{"compound": "face-centered cubic copper", "method": "PET-OMat-S (machine-learned potential)", "polycrystalline longitudinal sound velocity [km s⁻¹]": 4.848, "transverse sound velocity v_t of the polycrystalline aggregate [km s⁻¹]": 2.337, "Debye temperature (elastic) [K]": 343.7, "measured": "longitudinal speed of sound = 4.7 km/s (polycrystal, 293 K), transverse speed of sound = 2.325 km/s (polycrystal, 295 K), Debye temperature = 344 K (fcc)"}
{"compound": "YAgTe2", "space_group": "P-421m", "method": "LAK", "remark": "doubtful: it includes the strain energy of another functional's geometry", "heat of formation [eV atom⁻¹]": -1.02}
{"compound": "WMoS3Se", "space_group": "P3m1", "method": "PBE+D3(BJ)", "average volume per atom [Å3/atom]": 17.9}
{"compound": "tetragonal PtIr3Si4", "space_group": "P4mm", "system": "in the PtNi3Si4 lattice", "method": "PBE", "D(E) averaged from about 0.2 eV below to about 0.2 eV above E_F [states/eV per atom]": 0.545}